At the r²SCAN shifted to the HSE06 gap level, CuFeRhS4 in P4122 shows a RI (long-wavelength limit) of 5.01, an optical dielectric constant of 25.1, a 589 nm refractive index of 3.76, an optical birefringence (λ → ∞) of 0.102, a Δn at 589 nm of 0.140 and an energy at which direct absorption first reaches 1 per micrometre of 0.54 eV.
According to r²SCAN+rVV10 shifted to the HSE06 gap, triclinic C24H20CdN10O6 in P-1, No. 2 has a RI (long-wavelength limit) of 1.95, an optical dielectric constant of 3.79, a 589 nm refractive index of 2.10, an optical birefringence (λ → ∞) of 0.901, a Δn at 589 nm of 1.200 and an energy at which direct absorption first reaches 1 per micrometre of 3.13 eV.
According to r²SCAN shifted to the HSE06 gap, EuInF6 in Fm-3m has a RI (long-wavelength limit) of 1.35, an optical dielectric constant of 1.83, a 589 nm refractive index of 1.36, a ν_d of 100, an energy at which direct absorption first reaches 1 per micrometre of 5.19 eV and a calculated absorption edge offset above E_g of 0.12 eV.
At the r²SCAN+rVV10 shifted to the HSE06 gap level, C14H8Mn2N12W in P-1 shows a RI (long-wavelength limit) of 1.81, an optical dielectric constant of 3.26, a 589 nm refractive index of 1.86, an optical birefringence (λ → ∞) of 0.130, a Δn at 589 nm of 0.138 and a ν_d of 19.
According to r²SCAN+U shifted to the HSE06 gap, monoclinic CsMo2O3(PO4)2 in P2_1/c, No. 14 has a RI (long-wavelength limit) of 1.85, an optical dielectric constant of 3.42, a 589 nm refractive index of 1.91, an optical birefringence (λ → ∞) of 0.088, a Δn at 589 nm of 0.097 and an energy at which direct absorption first reaches 1 per micrometre of 3.00 eV.
According to r²SCAN shifted to the HSE06 gap with spin–orbit coupling, monoclinic (NH4)2PaF7 in P2_1/c, No. 14 has a RI (long-wavelength limit) of 1.55, an optical dielectric constant of 2.41, a 589 nm refractive index of 1.57, an optical birefringence (λ → ∞) of 0.027, a Δn at 589 nm of 0.030 and a ν_d of 58.
According to r²SCAN shifted to the HSE06 gap with spin–orbit coupling, K6PbI8 in Fm-3m has a RI (long-wavelength limit) of 1.85, an optical dielectric constant of 3.43, a 589 nm refractive index of 1.93, a ν_d of 13, an energy at which direct absorption first reaches 1 per micrometre of 3.59 eV and a calculated absorption edge offset above E_g of 0.16 eV.
At the r²SCAN+rVV10 shifted to the HSE06 gap level, orthorhombic BaCeAuSe2S in Cmcm, No. 63 shows a RI (long-wavelength limit) of 2.47, an optical dielectric constant of 6.11, a 589 nm refractive index of 2.60, an optical birefringence (λ → ∞) of 0.055, a Δn at 589 nm of 0.068 and an energy at which direct absorption first reaches 1 per micrometre of 2.61 eV.
At the r²SCAN shifted to the HSE06 gap level, Rb2PaMoO6 in I4/mmm shows a RI (long-wavelength limit) of 2.23, an optical dielectric constant of 4.97, a 589 nm refractive index of 2.42, an optical birefringence (λ → ∞) of 0.045, a Δn at 589 nm of 0.190 and an energy at which direct absorption first reaches 1 per micrometre of 2.05 eV.
At the r²SCAN+rVV10 shifted to the HSE06 gap level, Pb4CdTe5 in I4/mmm shows a RI (long-wavelength limit) of 4.57, an optical dielectric constant of 20.9, a 589 nm refractive index of 6.73, an optical birefringence (λ → ∞) of 0.092, a Δn at 589 nm of 0.311 and an energy at which direct absorption first reaches 1 per micrometre of 1.39 eV.
According to r²SCAN shifted to the HSE06 gap, monoclinic K2Ca2IrO6 in C2/m, No. 12 has a RI (long-wavelength limit) of 2.03, an optical dielectric constant of 4.12, a 589 nm refractive index of 2.22, an optical birefringence (λ → ∞) of 0.145, a Δn at 589 nm of 0.264 and an energy at which direct absorption first reaches 1 per micrometre of 2.47 eV.
At the r²SCAN+rVV10 shifted to the HSE06 gap level, tetragonal Fr2GeCl4 in I4/mmm, No. 139 shows a RI (long-wavelength limit) of 2.00, an optical dielectric constant of 4.01, a 589 nm refractive index of 2.32, an optical birefringence (λ → ∞) of 0.186, a Δn at 589 nm of 0.553 and an energy at which direct absorption first reaches 1 per micrometre of 2.20 eV.
According to r²SCAN+rVV10 shifted to the HSE06 gap, triclinic C22H26Br2N2O2 in P-1, No. 2 has a RI (long-wavelength limit) of 1.79, an optical dielectric constant of 3.22, a 589 nm refractive index of 1.85, an optical birefringence (λ → ∞) of 0.411, a Δn at 589 nm of 0.470 and a ν_d of 18.
According to r²SCAN shifted to the HSE06 gap with spin–orbit coupling, trigonal Cs3I2Cl in P-3m1, No. 164 has a RI (long-wavelength limit) of 1.68, an optical dielectric constant of 2.81, a 589 nm refractive index of 1.71, an optical birefringence (λ → ∞) of 0.008, a Δn at 589 nm of 0.009 and a ν_d of 29.
At the r²SCAN shifted to the HSE06 gap level, orthorhombic TlLa2SbO7 in Imma, No. 74 shows a RI (long-wavelength limit) of 2.06, an optical dielectric constant of 4.24, a 589 nm refractive index of 2.12, an optical birefringence (λ → ∞) of 0.012, a Δn at 589 nm of 0.014 and a ν_d of 25.
At the r²SCAN shifted to the HSE06 gap level, trigonal KRuInH6 in P312, No. 149 shows a RI (long-wavelength limit) of 2.03, an optical dielectric constant of 4.11, a 589 nm refractive index of 2.10, an optical birefringence (λ → ∞) of 0.257, a Δn at 589 nm of 0.312 and a ν_d of 18.
At the r²SCAN shifted to the HSE06 gap level, orthorhombic AgTeO4 in Cccm, No. 66 shows a RI (long-wavelength limit) of 2.63, an optical dielectric constant of 6.92, a 589 nm refractive index of 2.06, an optical birefringence (λ → ∞) of 0.961, a Δn at 589 nm of 0.615 and an energy at which direct absorption first reaches 1 per micrometre of 1.75 eV.
At the r²SCAN shifted to the HSE06 gap level, rhombohedral MgO in R-3m, No. 166 shows a RI (long-wavelength limit) of 1.70, an optical dielectric constant of 2.89, a 589 nm refractive index of 1.72, an optical birefringence (λ → ∞) of 0.005, a Δn at 589 nm of 0.005 and a ν_d of 61. When MgO (Fm-3m) is measured, the refractive index is 1.736 (visible spectrum). When MgO (rocksalt, Fm-3m) is measured, the electronic permittivity is 2.95 (single crystal, 295 K, infrared reflectance).
According to r²SCAN+rVV10 shifted to the HSE06 gap, orthorhombic Rb2TiSb2 in Ibam, No. 72 has a RI (long-wavelength limit) of 3.19, an optical dielectric constant of 10.2, a 589 nm refractive index of 3.21, an optical birefringence (λ → ∞) of 1.788, a Δn at 589 nm of 1.692 and an energy at which direct absorption first reaches 1 per micrometre of 0.69 eV.
According to r²SCAN+rVV10 shifted to the HSE06 gap, rhombohedral Rb2Na2CdP2 in R-3m, No. 166 has a RI (long-wavelength limit) of 2.32, an optical dielectric constant of 5.37, a 589 nm refractive index of 2.80, an optical birefringence (λ → ∞) of 0.485, a Δn at 589 nm of 0.646 and an energy at which direct absorption first reaches 1 per micrometre of 2.04 eV.
According to r²SCAN+rVV10 shifted to the HSE06 gap, monoclinic C7H7Br2N in P2_1/c, No. 14 has a RI (long-wavelength limit) of 1.82, an optical dielectric constant of 3.33, a 589 nm refractive index of 1.87, an optical birefringence (λ → ∞) of 0.241, a Δn at 589 nm of 0.282 and a ν_d of 23.
According to r²SCAN+rVV10 shifted to the HSE06 gap, monoclinic Sr2TeBrCl in C2/m, No. 12 has a RI (long-wavelength limit) of 1.90, an optical dielectric constant of 3.61, a 589 nm refractive index of 1.97, an optical birefringence (λ → ∞) of 0.070, a Δn at 589 nm of 0.092 and a ν_d of 17.
At the r²SCAN shifted to the HSE06 gap level, trigonal Ba2Cu2AlF11 in P3_2, No. 145 shows a RI (long-wavelength limit) of 1.49, an optical dielectric constant of 2.21, a 589 nm refractive index of 1.49, an optical birefringence (λ → ∞) of 0.009, a Δn at 589 nm of 0.009 and a ν_d of 91.
According to r²SCAN shifted to the HSE06 gap, triclinic NaBi3O2(AsO4)2 in P1, No. 1 has a RI (long-wavelength limit) of 2.02, an optical dielectric constant of 4.10, a 589 nm refractive index of 2.08, an optical birefringence (λ → ∞) of 0.071, a Δn at 589 nm of 0.080 and a ν_d of 27.
At the r²SCAN+U shifted to the HSE06 gap level, RbKCrO3 in P-1 shows a RI (long-wavelength limit) of 1.82, an optical dielectric constant of 3.33, a 589 nm refractive index of 1.86, an optical birefringence (λ → ∞) of 0.144, a Δn at 589 nm of 0.162 and a ν_d of 29.
At the r²SCAN+rVV10 shifted to the HSE06 gap level, rhombohedral Na3Tl2I5 in R-3m, No. 166 shows a RI (long-wavelength limit) of 2.08, an optical dielectric constant of 4.34, a 589 nm refractive index of 2.18, an optical birefringence (λ → ∞) of 0.066, a Δn at 589 nm of 0.082 and a ν_d of 15.
According to r²SCAN+rVV10 shifted to the HSE06 gap, monoclinic C5H5ClN2 in P2_1/c, No. 14 has a RI (long-wavelength limit) of 1.85, an optical dielectric constant of 3.41, a 589 nm refractive index of 1.91, an optical birefringence (λ → ∞) of 0.379, a Δn at 589 nm of 0.425 and a ν_d of 19.
According to r²SCAN+rVV10 shifted to the HSE06 gap, monoclinic C8H4F3N in P2_1/c, No. 14 has a RI (long-wavelength limit) of 1.72, an optical dielectric constant of 2.95, a 589 nm refractive index of 1.76, an optical birefringence (λ → ∞) of 0.333, a Δn at 589 nm of 0.376 and a ν_d of 21.
According to r²SCAN+rVV10 shifted to the HSE06 gap, trigonal RbLiTcBr6 in P-31c, No. 163 has a RI (long-wavelength limit) of 1.95, an optical dielectric constant of 3.80, a 589 nm refractive index of 2.07, an optical birefringence (λ → ∞) of 0.037, a Δn at 589 nm of 0.068 and a ν_d of 8.3.
At the r²SCAN shifted to the HSE06 gap level, orthorhombic LiGaSiO4 in Pna2_1, No. 33 shows a RI (long-wavelength limit) of 1.60, an optical dielectric constant of 2.56, a 589 nm refractive index of 1.61, an optical birefringence (λ → ∞) of 0.002, a Δn at 589 nm of 0.002 and a ν_d of 67.
At the r²SCAN shifted to the HSE06 gap level, MgZnGe2O6 in C2/c shows a RI (long-wavelength limit) of 1.80, an optical dielectric constant of 3.24, a 589 nm refractive index of 1.83, an optical birefringence (λ → ∞) of 0.027, a Δn at 589 nm of 0.026 and a ν_d of 44.
According to r²SCAN shifted to the HSE06 gap, orthorhombic K2RuO3(OH)2 in P2_12_12_1, No. 19 has a RI (long-wavelength limit) of 1.82, an optical dielectric constant of 3.32, a 589 nm refractive index of 1.88, an optical birefringence (λ → ∞) of 0.126, a Δn at 589 nm of 0.143 and a ν_d of 19.